How well do first-principles methods describe UGeTe (I4/mmm)?

Lattice constant a: calculated: DFT-PBEsol 4.069 Å | measured: 4.11 Å (X-ray powder diffraction)
Volume: calculated: DFT (LDA) 22.73 Å³/atom; DFT-r2SCAN 25.59 Å³/atom; r2SCAN+rVV10 25.11 Å³/atom; MACE-MPA-0 (machine-learned potential) 24.73 Å³/atom; DFT-HSE06 25.01 Å³/atom; DFT-PBEsol 23.21 Å³/atom | measured: 24.73 Å³/atom (diffraction)
Density: calculated: DFT-PBEsol 10.42 g/cm³; DFT-r2SCAN 9.48 g/cm³; r2SCAN+rVV10 9.66 g/cm³ | measured: 9.81 g/cm³ (tetragonal, X-ray density)
Lattice constant c: calculated: DFT-PBEsol 16.86 Å | measured: 17.601 Å (tetragonal); 17.599 Å (UGeTe type, X-ray powder diffraction)